Calculated properties

We ran the RPA on the volume (on r²SCAN's orbitals) on B2 HfOs and found that its V_0 (RPA) is 16.89 Å³ per atom. Experimentally, it has a volume of 16.99 Å³/atom (diffraction).
When CsAuZn2 in R3m is calculated with the RPA on the volume (on r²SCAN's orbitals), the V_0 (RPA) is 28.83 Å³ per atom.